First-principles data

formula, symmetry, theory, cell volume per atom [Å^3/atom], expt.
BiVO4, I4_1/acd, DFT-PBEsol, 14.0, BiVO4 (Pbcn): volume 13.44 Å³/atom (diffraction)
RuIr4Pd2Hg2CdGa6, Pmm2, DFT-r2SCAN, 15.6, -
In15AlN16, I-43m, r2SCAN+rVV10, 15.1, -
Lu3Co34Ga33, P4/m, DFT-r2SCAN, 12.2, -
PbCdS2, Fd-3m, r2SCAN+rVV10, 23.0, -
Th2Te3, I4/mmm, rev-vdW-DF2, 30.0, -
YbPtAuIn, F-43m, DFT-PBEsol, 19.4, -
Ca3SiO, P6_3/mmc, r2SCAN+rVV10, 25.8, Ca3SiO (Pnma): volume 20.98 Å³/atom (diffraction)
Au3Ti7N5, P3m1, DFT-r2SCAN, 12.1, -
NaGaSi, P4/nmm, DFT-r2SCAN, 20.7, -
HfTe3, P2_1/m, r2SCAN+rVV10, 29.2, -
Ba2CaH6, Fm-3m, DFT-r2SCAN, 17.0, -